Simulation summary

Within r2SCAN+SOC, the (101̄1) surface plane of RhPt₂Sn₄ (space group R3̄m) (10.9 Å thick) is found to have a theoretical band gap of 0.00 eV.

When bulk AuCu3 (phase not stated) is measured, the band gap is 0 eV (metallic, no gap). The (110) surface of AuCu3 (space group Pmmm) (6.4 Å film) was studied in HSE, where its theoretical band gap equals 0.00 eV.

Measurements on bulk VO2 (P21/c) find a band gap of 0.6 eV (298 K). The (110) surface plane of VO₂ (vanadium(IV) oxide) (space group Cmcm) (14.0 Å thick) was studied in HSE, where its theoretical band gap equals 1.46 eV.

The (100) surface of Ta4Nb4Mo (space group I4/mmm) (9.8 Å film) was studied in r2SCAN+SOC, where its theoretical band gap equals 0.00 eV.

Within GGA-PBEsol, ordered Hf₂.₇₅Ti₀.₂₅N₄ (space group Pm) is found to have a theoretical band gap of 0.88 eV.

In the lab, HfSiO4 (amorphous) shows a band gap of 6.0 eV. HfSiO₄ (hafnium orthosilicate) (space group I4₁/amd) was studied in MS2, where its theoretical band gap equals 5.71 eV.

A thin (001)-oriented layer of HfTaSi (thickness ≈ 7 Å, indices referred to the ordered cell) was studied in r²SCAN, where its theoretical band gap equals 0.00 eV.

Measurements on bulk AgAlS2 (I-42d) find a band gap of 3.19 eV (single crystal, 300 K, thermoreflectance). Within r2SCAN+D4, the (100) surface plane of AgAlS₂ (silver aluminum disulfide) (space group Pna2₁) (13.2 Å thick) is found to have a theoretical band gap of 2.26 eV.

Within HSE06+D3(BJ), ordered Hf₀.₅Zr₀.₅STe (space group P2/m) is found to have a theoretical band gap of 0.00 eV.

The (0001) surface plane of Cr₃N₂ (space group R3̄c) (4.7 Å thick) was studied in HSE, where its theoretical band gap equals 0.00 eV.

Within HSE, La₂LuScO₆ (space group P3m1) is found to have a theoretical band gap of 5.18 eV.

ZrNb2N (space group P4/nmm) was studied in PBEsol+DMFT, where its theoretical band gap equals 0.00 eV.

The (001) surface plane of ZrBi (space group P4/nmm) (12.5 Å thick) was studied in LDA, where its theoretical band gap equals 0.00 eV.

In experiments on bulk Rh (phase not stated), the band gap is 0 eV (a metal, no gap). The (0001) surface plane of Rh (metallic rhodium) (space group R3̄m) (19.6 Å thick) was studied in r²SCAN, where its theoretical band gap equals 0.00 eV.

Within GGA-PBEsol, the (11-20) surface of NiCuAl3 (space group R3m) (5.5 Å film) is found to have a theoretical band gap of 0.00 eV.

Zr₂CoPt (space group Pmc2₁) was studied in AM05, where its theoretical band gap equals 0.00 eV.

Within HSE, the (10-10) surface of CoNiGe (space group P-62m) (17.1 Å film) is found to have a theoretical band gap of 0.00 eV.

A two-dimensional crystal of Hf₃S₄Se₂ (space group P31m) (1-layer slab) was studied in HSE06+D3, where its theoretical band gap equals 1.76 eV.

RbAg₃Se₂ (space group C2/m) was studied in GGA-PBEsol, where its theoretical band gap equals 0.00 eV.

The (100) surface plane of ordered InP₀.₂₅As₀.₇₅ (space group Pmn2₁) (8.5 Å thick) was studied in HSE, where its theoretical band gap equals 1.59 eV.

A thin (100)-oriented layer of Pd₈CuIn₂ (thickness: approx. 13 Å, indexing: ordered cell, substitution: Ga for outermost In) was studied in HSE03, where its theoretical band gap equals 0.00 eV.

FeCo₃Ga₂ (space group P4/mmm) was studied in GGA-PBEsol, where its theoretical band gap equals 0.00 eV.

Within GGA-PBEsol, the (010) surface of Ag2SnSSe2 (space group Cmc21) (7.2 Å film) is found to have a theoretical band gap of 0.65 eV.

Within HSE, the (101) surface of BaScAu (space group P4/nmm) (12.1 Å film) is found to have a theoretical band gap of 0.00 eV.

Within HSE, a thin (100)-oriented layer of ScPd₇Ge₂ (thickness: approx. 8 Å, indexing: ordered cell, substitution: Cu for outermost Pd) is found to have a theoretical band gap of 0.00 eV.

Within optPBE-vdW, the (100) surface of Hg3STe2 (space group Imm2) (11.2 Å film) is found to have a theoretical band gap of 0.36 eV.

A thin (101)-oriented layer of Ca₃W₂N₆ (thickness: approx. 8 Å, indexing: ordered cell, substitution: P for outermost N) was studied in HISS, where its theoretical band gap equals 1.57 eV.

The (100) surface plane of CaTiF₆ (calcium fluorotitanate) (space group C2/m) (4.1 Å thick) was studied in HSEsol, where its theoretical band gap equals 6.77 eV.

Within HSE, the (101̄1) surface plane of WRh₃ (space group P6₃/mmc) (9.6 Å thick) is found to have a theoretical band gap of 0.00 eV.

RhNiCu₂ (space group R3̄m) was studied in r²SCAN, where its theoretical band gap equals 0.00 eV.

CdHg₅O₆ (space group P1̄) was studied in PBEsol+D3, where its theoretical band gap equals 0.71 eV.

Within HISS, Rb₂PtAs₂ (space group Cmcm) is found to have a theoretical band gap of 1.64 eV.